Simulation summary

According to hybrid DFT (HSE06), Be2BCON3 (P1) has a computed minimum direct band gap of 4.75 eV. At the HSE06+D3 level, BiCaO2Cl (No. 62) shows a computed minimum direct band gap of 4.84 eV, a D_calc of 5.43 g/cm^3 and an E_compound − E_competing phases of 46 meV per atom. At the hybrid DFT (HSE06) level, Ce2O2Te (No. 139) shows a computed minimum direct band gap of 2.70 eV. Experiment gives it an optical gap of 2.1 eV (roughly, at an unstated temperature, from a diffuse-reflectance Tauc plot, on a powder). According to hybrid DFT (HSE06), RhBO3 (No. 182) has a computed minimum direct band gap of 3.04 eV. At the hybrid DFT (HSE06) level, cubic PbF2 shows a computed minimum direct band gap of 5.85 eV. Experiment gives it a band gap of 5.84 eV (298 K, reflectance). At the hybrid DFT (HSE06) level, SnZnNa2S4 (No. 7) shows a computed minimum direct band gap of 3.24 eV. Measurements on SnZnNa2S4 (tetragonal, I-4) find a band gap of 3.1 eV. At the hybrid DFT (HSE06) level, MgBi2O2F4 (No. 61) shows a computed minimum direct band gap of 4.44 eV, a D_calc of 7.70 g/cm^3 and an E_compound − E_competing phases of 0 meV per atom. At the hybrid DFT (HSE06) level, NaBiS2 (R-3m) shows a computed minimum direct band gap of 2.25 eV and a computed band gap including spin-orbit coupling of 1.49 eV. In the lab, NaBiS2 (alloy, Fm-3m) shows a band gap of 1.4 eV (nanostructure, optical absorption). According to hybrid DFT (HSE06), AlRhFeTi (No. 216) has a computed minimum direct band gap of 1.29 eV. At the hybrid DFT (HSE06) level, TaTi5Hf5CoCa4O28 (No. 1) shows a computed minimum direct band gap of 4.24 eV and a computed band gap including spin-orbit coupling of 4.20 eV. According to hybrid DFT (HSE06), LaPrB2O6 (No. 11) (remark: 4f levels left out) has a computed minimum direct band gap of 6.42 eV. According to hybrid DFT (HSE06), Cu2Hg3SiS6 (P212121) has a computed minimum direct band gap of 1.64 eV. According to hybrid DFT (HSE06), AlGaSiO4 (No. 161) has a computed minimum direct band gap of 4.51 eV. According to hybrid DFT (HSE06), SnZnK2 (No. 63) has a computed minimum direct band gap of 0.93 eV, a computed band gap including spin-orbit coupling of 0.58 eV, a D_calc of 3.00 g/cm^3 and an E_compound − E_competing phases of -31 meV per atom. According to hybrid DFT (HSE06), Sn4GaInK2 (No. 122) has a computed minimum direct band gap of 1.02 eV. At the hybrid DFT (HSE06) level, Hf3Ga4Ge2O16 (No. 12) shows a computed minimum direct band gap of 4.46 eV and a computed band gap including spin-orbit coupling of 4.46 eV.